Calculated properties

Calculations on NiPtAg2O4 (P2/m) (uniaxial strain ε = +1.5% along [010]) with DSH (remark: doubtful: the k-points may have missed a band edge, or a crossing of bands) yield a calculated band gap Eg of 2.18 eV.
With r²SCAN, we obtain for LuTaSe4 (P2/c) (-3% uniaxial strain along [010], other dimensions held) a calculated band gap Eg of 0.78 eV.
With PBEsol, we obtain for BiGaO3 (Cm) a static εr of 48.5.
With HSE06, we obtain for MgSc2SnO6 (R3) (P = 4 GPa) a calculated band gap Eg of 5.75 eV.
With r²SCAN+rVV10, we obtain for MgMoSe4 (C2/c) (+3% (010) biaxial strain) an a-axis lattice constant of 7.645 Å, a b-axis lattice constant of 15.01 Å, a lattice constant c of 6.415 Å, a mass density of 4.796 g cm⁻³, a mean distance to the closest neighbouring atom of 2.454 Å and a minimum first-shell coordination distance d_min of Mo of 2.301 Å.
Calculations on Sn2TeSe2S4 (C2) with MS0 yield a harmonic average of the effective mass of holes over crystal directions of 0.885 m₀.
Calculations on LaYPdGa (Amm2) with optB88-vdW yield an average volume per atom of 25.0 Å³/atom.
Calculations on NbIr3 (Pm-3m) (uniaxial strain ε = +2% along [110]) with r²SCAN+D3(BJ)-ATM yield a calculated band gap Eg of 0.00 eV.
Calculations on ZnPt2Si2 (C2/m) with r²SCAN yield a density of electronic states g(E) within roughly 0.2 eV on either side of the Fermi level of 0.262 states/eV per atom, a Drude plasma energy ħω_p averaged over directions of 4.425 eV and a (ρλ)_avg over directions of 18.04 10⁻¹⁶ Ω m².
With AM05, we obtain for Hf3FeAl4 (P4/mmm) a density of electronic states g(E) within roughly 0.2 eV on either side of the Fermi level of 0.729 states/eV per atom.
With PBEsol, we obtain for ordered CaZnSi0.5Ge0.5 (C2/m) a bulk modulus K of 57 GPa.
Calculations on Ba2SrNiO4 (C2/c) with LDA+U yield a calculated band gap Eg of 1.78 eV.
Calculations on LaNi5Al2 (I4/mmm) with PBEsol yield a formation enthalpy of -0.38 eV per atom.
Calculations on BeZn4S4Se (Imm2) with PET-OMat-S (machine-learned potential) yield an average volume per atom of 19.6 Å³/atom.
Calculations on Ga3P2Sb (Cm) with HSE06 yield a calculated smallest direct gap of 0.649 eV. Experimentally, Ga3P2Sb (alloy, F-43m) has a band gap of 1.65 eV (film).
Calculations on BN (F-43m) (+2.4% axial strain along [001] at fixed cross-section) with PET-MAD-S 1.6 (machine-learned potential) yield an elastic strain energy of 7.691 meV per atom and a uniaxial stress (tension positive) of 17.30 GPa.